Simulation summary

Crystal; Space group; Case; lab value; Method; Remark; Electron band mass [m_0]
willemite-II trisilicon tetranitride; I-43d; -; Si3N4 (amorphous): electron mass 0.5 m_e (film, approximate value); PBEsol; -; 0.60
SnPtS4; P3m1; -3% biaxial strain in the (0001) plane, other dimensions held; -; rev-vdW-DF2; -; 0.53
wurtzite gallium monoarsenide; -; -1.5% biaxial strain in the (11-20) plane; unstrained GaAs (zinc blende, F-43m): electron mass 0.067 m_e (literature value); PBEsol; doubtful: two programs disagree under PBEsol; 0.14
zinc-blende GaN; F-43m; +0.8% uniaxial strain along [110]; unstrained GaN (zincblende, F-43m): electron mass 0.15 m_e; HSE06; -; 0.19
Sr3Hf2Se7; I4/mmm; -; -; r²SCAN; -; 0.23
K2BaSnI6; R3; -; -; r²SCAN; -; 0.90
Cs3Au2I; P4/mmm; -; -; PBEsol; -; 0.34
GaSCl; Amm2; -; -; HSE06+D3; -; 0.33
CdSnSSe; P63mc; -; -; vdW-DF-cx; doubtful; 0.48
Se3S2; Cc; -; -; r2SCAN+D3(BJ); -; 0.76
PbZn2O3; Immm; at 10 GPa; -; PBEsol+U; -; 0.93
C6H2F4O2; P21/c; -; -; MS1; -; 0.62
AlN; F-43m; +1.5% shear strain between [110] and [001]; -; MGGAC; doubtful; 0.38
NbVO5; P4/nmm; -1% uniaxial strain along [001]; -; PBEsol; doubtful; 0.92
AuPbSeF; P4/nmm; -; -; PBEsol; doubtful; 0.31
C2H6Hg2O6S2; C2/c; at 6 GPa; -; LDA; -; 0.70
strontium metasilicate; Pm-3m; -1% biaxial strain in the (001) plane; -; PBEsol; -; 0.34
C7H8Cl2O4; C2; -; -; r2SCAN+D3(BJ)-ATM; -; 4.97
C4H5N3O2; P1; at 8 GPa; -; r2SCAN+D3(BJ); doubtful; 1.96
Sb2TeO6; Ccce; -; -; LDA; -; 0.56
Sb4S3Se2Te; P3m1; -; -; r2SCAN+D3(BJ); -; 0.22
HgZnSi2O6; P3m1; -; -; r²SCAN; doubtful: the gap is so narrow that the bands may be inverted; 0.15
zinc monosulfide; P63mc; +2.25% uniaxial strain along [1-100], other dimensions held; unstrained ZnS (hexagonal (C6v)): electron mass 0.28 m_e (single crystal); PBEsol; -; 0.16
Al3N2As; Cmc21; +2.25% biaxial strain in the (001) plane; -; GLLB-SC; -; 0.37